First-principles data

We ran PBE+D3(BJ) on Al3B5As8 [Pm] and found that its enthalpy of formation is 0.20 eV atom⁻¹. We ran SevenNet-l3i5 (machine-learned potential) on ordered Ta0.5Nb0.5Co3 [P4/mmm] and found that its enthalpy of formation is -0.22 eV atom⁻¹. When La2ScAlO6 [P4/mmm] is calculated with MACE-MPA-0 (machine-learned potential), the enthalpy of formation is -3.47 eV atom⁻¹. When Pb3Si4Ge7 [Cm] is calculated with PBEsol, the enthalpy of formation is 0.18 eV atom⁻¹. When NiPtSi [P3m1] is calculated with PBE, the enthalpy of formation is -0.53 eV atom⁻¹. We ran PBEsol on PdSnSb2 [R3m] and found that its enthalpy of formation is -0.01 eV atom⁻¹. When Cr3MoSi4 [R3] is calculated with MACE-MPA-0 (machine-learned potential), the enthalpy of formation is -0.32 eV atom⁻¹. When ordered In0.5Al0.5P [P3m1] is calculated with PBE, the enthalpy of formation is -0.40 eV atom⁻¹. We ran LDA on Ga5CuS8 [P-42m] (remark: doubtful: it includes the strain energy of another functional's geometry) and found that its enthalpy of formation is -0.74 eV atom⁻¹. We ran r2SCAN on CaNi2O4 [I41/a] (remark: doubtful: it includes the strain energy of another functional's geometry) and found that its enthalpy of formation is -1.66 eV atom⁻¹. When PdFeTi [Imma] is calculated with PBE (remark: doubtful), the enthalpy of formation is -0.22 eV atom⁻¹. We ran PBEsol on AlHgCaLi [F-43m] and found that its enthalpy of formation is -0.32 eV atom⁻¹. We ran PET-OMat-S (machine-learned potential) on ordered Ge0.1Si0.9 [Imm2] and found that its enthalpy of formation is 0.01 eV atom⁻¹. When coesite (silica) [C2/c] is calculated with r2SCAN (remark: doubtful: it includes the strain energy of another functional's geometry), the enthalpy of formation is -3.04 eV atom⁻¹. In the lab, it shows a formation enthalpy of -907.7 kJ/mol, or -3.136 eV/atom (298.15 K, lead borate solution calorimetry against quartz). When Ga4CoMg [I4/mcm] is calculated with PBE, the enthalpy of formation is -0.14 eV atom⁻¹. We ran rev-vdW-DF2 on ordered Mo0.5W0.5Se2 [P-6m2] and found that its enthalpy of formation is -0.62 eV atom⁻¹. When HgCuAgI4 [P222] is calculated with r²SCAN+D4 (remark: doubtful: it includes the strain energy of another functional's geometry), the enthalpy of formation is -0.47 eV atom⁻¹. When ordered Sr0.5Ba0.5HfO3 [P4/mmm] is calculated with PBEsol (remark: doubtful: it includes the strain energy of another functional's geometry), the enthalpy of formation is -3.39 eV atom⁻¹. We ran PBE on ordered In0.75Al0.25P0.75Sb0.25 [Amm2] and found that its enthalpy of formation is -0.01 eV atom⁻¹. When Nb2V4N3 [C2/m] is calculated with MACE-MPA-0 (machine-learned potential), the enthalpy of formation is -0.87 eV atom⁻¹. When indium antimonide [P4/mmm] is calculated with LDA (remark: doubtful: it includes the strain energy of another functional's geometry), the enthalpy of formation is 0.10 eV atom⁻¹. Experimentally, InSb (cubic, F-43m) has a formation enthalpy of -30.5 kJ/mol (298 K). When B32 CdLi is calculated with r2SCAN, the enthalpy of formation is -0.27 eV atom⁻¹. We ran SevenNet-l3i5+D3(BJ) (machine-learned potential) on ordered BaHf0.5Zr0.5O3 [P4/mmm] and found that its enthalpy of formation is -3.40 eV atom⁻¹. When NbBGe2 [R3m] is calculated with PET-MAD-S 1.6 (machine-learned potential), the enthalpy of formation is 0.24 eV atom⁻¹.